r²SCAN run on La2Zr2O7 (lanthanum zirconate) (C2/m) finished: theoretical band gap = 4.60 eV
HSE run on CsNaLiAs (R3m) finished: theoretical band gap = 0.56 eV
PBEsol0 run on Rb3AgF4 (Immm) finished: theoretical band gap = 4.64 eV
SG4 run on cubic perovskite CsYbCl3 (Pm-3m) (remark: 4f levels left out) finished: theoretical band gap = 5.48 eV
HSE run on MoAlSb (I4mm) finished: theoretical band gap = 0.00 eV
HSE run on L12 Ni3Sn (Pm-3m), +0.8% uniaxial strain along [001] finished: theoretical band gap = 0.00 eV; vs measured: unstrained Ni3Sn (P63/mmc): band gap = 0 eV (a metal, no gap)
HSE run on BaMg2O3 (Immm) finished: theoretical band gap = 4.70 eV
HSE run on LiCu3 (Pm-3m), +2.4% shear deformation between [110] and [001] finished: theoretical band gap = 0.00 eV
SCAN run on Sc2InAl3N6 (P-3m1), +0.8% biaxial strain in the (0001) plane finished: theoretical band gap = 1.66 eV
MGGAC run on BiHAt2 (P63/mmc) finished: theoretical band gap = 1.51 eV
r²SCAN run on Ti3Al (trititanium aluminide) (P6_3/mmc) finished: theoretical band gap = 0.00 eV; vs measured: band gap = 0 eV (metallic, no gap)
HSE run on Mg2Y2Cu2As3P (Cm) finished: theoretical band gap = 0.85 eV
QSGW run on CaTe (Pm-3m), at 1.5 GPa finished: theoretical band gap = 0.76 eV; vs measured: CaTe (Fm-3m) at ambient pressure: optical gap = 4.1 eV
r²SCANh run on CdHg3Zn2S6 (P3m1) finished: theoretical band gap = 1.18 eV
r²SCAN run on CuAuHgSiSe4 (I-4) finished: theoretical band gap = 0.00 eV
HSE run on NbVW (Imma) finished: theoretical band gap = 0.00 eV
HSE run on Be2Cd3STe4 (Imm2), at 8 GPa finished: theoretical band gap = 2.05 eV
optB88-vdW run on RbAu3Si (R3m), (11-20) biaxial strain, ε = +1% (remark: doubtful: the gap is so narrow that the bands may be crossed or inverted) finished: theoretical band gap = 0.02 eV
HSE run on Ca3SrO4 (Cmmm) finished: theoretical band gap = 5.06 eV
r²SCAN run on MnHgSeTe (P3m1) (remark: not the ground state) finished: theoretical band gap = 0.00 eV
HSE12s run on Nb2W5 (R-3m) finished: theoretical band gap = 0.00 eV
HSE run on Ca2PdPtN2 (Pmmm) finished: theoretical band gap = 0.00 eV
GGA-PBEsol run on MgHfIr2 (Immm) finished: theoretical band gap = 0.00 eV
HSE run on HfCdZn (P4/nmm) finished: theoretical band gap = 0.00 eV